DFT results

Crystal	Space group	Case	measured	Functional	Remark	Result
NaAg3SiSe4	P-43m, #215	on the lattice of NaAg3TiSe4	-	DFT (r2SCAN)	without LO-TO splitting	top zone-centre optical mode 359 cm^-1
Zr2TiAuN	P4/mmm, #123	on the lattice of Zr2VAuN	-	DFT-PBEsol	-	density of states within about 0.2 eV of the Fermi energy 0.820 states/eV per atom; spin polarization near EF -8.43 %; largest atomic spin magnetic moment 0.244 μ_B
LiLuSeTe	P3m1, #156	-	-	MVS	-	hole eff. mass (directional harmonic avg.) 0.388 m0
CoNiCd2	P4/mmm, #123	-	-	DFT-PBEsol	without LO-TO splitting	top zone-centre optical mode 233 cm^-1
LaTaO4	Cmc21	+2% uniaxial strain along [010], other dimensions held	unstrained LaTaO4 (monoclinic P21/c): electronic permittivity = 4.63 (ceramic, 300 K, infrared reflectivity fit)	DFT (r2SCAN)	-	lowest optical phonon frequency at Γ (imaginary shown as negative) 54.53 cm^-1; mean high-frequency relative permittivity 4.660; polarization-averaged long-wavelength refractive index 2.159
Cu2CdSiSTe3	Cm, #8	-	-	DFT (r2SCAN)	-	avg. NN distance at the Si site (4 neighbors) 2.452 angstrom
Al3SbTe2	C2/m, #12	-	-	DFT-PBEsol	-	density of states within about 0.4 eV of the Fermi energy 0.288 states/eV per atom
LiVCoAl	F-43m, #216	-	-	PET-OMat-S (machine-learned potential)	-	cell volume per atom 12.0 Å³/atom
Au4InSn3	Pmm2, #25	-	-	PET-MAD-S 1.6 (machine-learned potential)	-	isotropic shear modulus μ (Hill approximation) 20.31 GPa; E_VRH 56.08 GPa; VRH Poisson's ratio 0.381; longitudinal acoustic velocity (polycrystalline average) 3.031 km s⁻¹; polycrystalline shear wave velocity 1.330 km s⁻¹; Debye temperature from elastic wave velocities 157.7 K
Cs2K2ZnSb2	R-3m, #166	-	-	SOGGA	without LO-TO splitting	top zone-centre optical mode 280 cm^-1
MnInGaTe4	I-4, #82	-	-	PBEsol+SOC	not the ground state	magnetic moment per atom 0.71 μB/atom
ScIrAg6	Fm-3m	-	-	DFT-PBEsol	doubtful	density of states within about 0.2 eV of the Fermi energy 0.526 states/eV per atom
KRbAg2ZrTe4	P2, #3	-	-	SG4	-	cell volume per atom 33.0 Å³/atom
CoPdNi4	P3m1	-	-	hybrid DFT (HSE06)	-	cell volume per atom 12.5 Å³/atom
BaZnOS	P63mc, #186	-	BaZnOS (orthorhombic): band gap = 3.9 eV	HISS+SOC	-	calculated energy gap 4.13 eV
NiAuIn	Imma	+3% uniaxial strain along [010]	-	OFR2	-	cell volume per atom 18.2 Å³/atom
CaY2SnO	P4/mmm	-	-	DFT-PBEsol	-	E_f -1.58 eV atom⁻¹
TiMoNi	Fmmm, #69	-	-	EAM (force field)	-	isotropic shear modulus μ (Hill approximation) 77.67 GPa; E_VRH 202.9 GPa; VRH Poisson's ratio 0.306; longitudinal acoustic velocity (polycrystalline average) 6.047 km s⁻¹; polycrystalline shear wave velocity 3.197 km s⁻¹; Debye temperature from elastic wave velocities 433.8 K
PbCdSe2	R-3m, #166	+1% uniaxial strain along [0001]	-	hybrid DFT (HSE06)	-	calculated energy gap 0.99 eV
ReRh2	Cmcm, #63	+2% biaxial strain in the (010) plane, other dimensions held	-	DFT (r2SCAN)	-	density of states within about 0.2 eV of the Fermi energy 0.642 states/eV per atom; energy difference ΔE with respect to the unstrained lattice 26.29 meV atom⁻¹; mean biaxial stress (tension positive) 14.30 GPa
ordered LiGaS1.5Se0.5	C2, #5	-	-	DFT-PBEsol	-	ε(0) 8.1
wurtzite CdSe	P63mc	+2% biaxial strain in the (10-10) plane, other dimensions held	-	hybrid DFT (HSE06)	-	mean nearest-neighbour distance 2.688 angstrom; shortest Cd–X distance (X in the first shell) 2.688 angstrom; longest Cd–X distance (X = first-shell neighbor) 2.706 angstrom
KAg2PTe4	I-42m, #121	-	-	hybrid DFT (HSE06)	-	calculated energy gap 0.94 eV
ScAgZnAl	F-43m, #216	on the lattice of ScCuZnAl	-	hybrid DFT (HSE06)	-	calculated energy gap 0.00 eV
Ti2Te	P63/mmc, #194	-	-	DFT (r2SCAN)	-	mass per unit volume 6.126 g cm⁻³; mean nearest-neighbour distance 2.783 angstrom; unit-cell parameter a 3.420 angstrom; c lattice constant 11.95 angstrom; avg. NN distance at the Ti site (7 neighbors) 2.903 angstrom
8H-ZnS	P63mc, #186	+1.6% biaxial strain in the (11-20) plane, other dimensions held	unstrained ZnS (8H, P63mc): band gap = 3.83 eV	hybrid DFT (HSE06)	-	calculated energy gap 3.20 eV
Cs2CoS2F	P-3m1, #164	+0.75% uniaxial strain along [0001]	-	DFT (r2SCAN)	without LO-TO splitting	top zone-centre optical mode 334 cm^-1
FeRu3Al8	Immm, #71	-	-	DFT (r2SCAN)	-	calculated energy gap 0.00 eV
PbCl4	C2/c, #15	-	-	DD-r2SCANH	-	calculated energy gap 4.31 eV
LiZnBO3	P-1	-	-	MACE-MPA-0+D3(BJ) (machine-learned potential)	-	lowest optical phonon frequency at Γ (imaginary shown as negative) 76.81 cm^-1
ordered Hg0.75Zn0.25S0.75Se0.25	P3m1, #156	-	-	Stillinger-Weber (force field)	-	cell volume per atom 24.3 Å³/atom
MgGa2Se4	P-42m, #111	-	-	DFT (r2SCAN)	-	isotropic shear modulus μ (Hill approximation) 22.55 GPa; E_VRH 57.77 GPa; single-crystal elastic constant C11 66.96 GPa; single-crystal elastic constant C12 46.50 GPa; single-crystal elastic constant C13 28.58 GPa